Computed values

At the r2SCAN+rVV10 level, La4Ir2Se (space group R-3m) shows a volume of 30 Å³ per atom. According to DFT (r2SCAN), Sr3Th3UN8 (space group R-3m) has a volume of 19 Å³ per atom. At the r2SCAN+rVV10 level, CsYSe2 (space group P63/mmc) shows a volume of 32 Å³ per atom. At the DFT (r2SCAN) level, Ir2WAl (space group P4/mmm) shows a volume of 14 Å³ per atom. According to DFT (r2SCAN), Au6In2Ga (space group P-3m1) has a volume of 21 Å³ per atom. According to DFT (r2SCAN), Sr3Co4Sn4 (space group I-43m) has a volume of 23 Å³ per atom. At the DFT (r2SCAN) level, YIrIn5 (space group P4/mmm) shows a volume of 23 Å³ per atom. According to r2SCAN+rVV10, LaSn3Se6 (space group P21/m) has a volume of 27 Å³ per atom. At the DFT (r2SCAN) level, RaCo2P2 (space group I4/mmm) shows a volume of 19 Å³ per atom. At the r2SCAN+rVV10 level, PbCu2(AsO4)(OH)3·2H2O (space group P21/c) shows a volume of 10 Å³ per atom. As measured, it has a volume of 9.75 Å³/atom (293 K, diffraction). At the r2SCAN+rVV10 level, RbAg4Br7 (space group Immm) shows a volume of 27 Å³ per atom. According to DFT (r2SCAN), MgNiSn3 (space group Cmmm) has a volume of 23 Å³ per atom. At the r2SCAN+rVV10 level, TlYBr4 (space group C2/m) shows a volume of 35 Å³ per atom. According to DFT (r2SCAN), K3LiHg2F9 (space group P-3m1) has a volume of 16 Å³ per atom. According to DFT (r2SCAN), Tb4FeGa12 (space group Im-3m) has a volume of 18 Å³ per atom. When it is measured, the volume is 18.45 Å³/atom (298 K, diffraction). At the DFT (r2SCAN) level, La5Ru3In2 (space group I213) shows a volume of 26 Å³ per atom. According to DFT (r2SCAN), Ti4MnIn3 (space group P4/mmm) has a volume of 18 Å³ per atom. At the DFT (r2SCAN) level, Ta2Nb4Si3C3 (space group C2/c) shows a volume of 14 Å³ per atom. According to DFT (r2SCAN), HfIn2Ga (space group I4/mmm) has a volume of 20 Å³ per atom. At the r2SCAN+U+rVV10 level, Cs2NaCu2Cl6 (space group C2/m) shows a volume of 28 Å³ per atom. According to r2SCAN+rVV10, Rb2AgBrCl6 (space group I4/mmm) has a volume of 29 Å³ per atom. At the DFT (r2SCAN) level, MnFe6Ga6 (space group Immm) shows a volume of 14 Å³ per atom. At the DFT (r2SCAN) level, La3CoAl (space group C2/m) shows a volume of 28 Å³ per atom. At the r2SCAN+rVV10 level, Y8Sb3PTe4 (space group R-3m) shows a volume of 28 Å³ per atom. At the DFT (r2SCAN) level, Ca5Cu (space group C2/m) shows a volume of 36 Å³ per atom. According to DFT (r2SCAN), BaIr2 (space group P6/mmm) has a volume of 26 Å³ per atom. According to r2SCAN+rVV10, KScIn2Cl6 (space group R-3) has a volume of 29 Å³ per atom. At the DFT (r2SCAN) level, LaPd3Sb2 (space group C2/m) shows a volume of 21 Å³ per atom. At the DFT (r2SCAN) level, SrLa3Ga2 (space group Pmc21) shows a volume of 32 Å³ per atom. At the DFT (r2SCAN) level, LiMg2Ag (space group Fm-3m) shows a volume of 18 Å³ per atom. According to DFT (r2SCAN), HfNiIr (space group P63/mmc) has a volume of 15 Å³ per atom. According to r2SCAN+rVV10, C22H18CoN2O10 (space group P-1) has a volume of 9 Å³ per atom.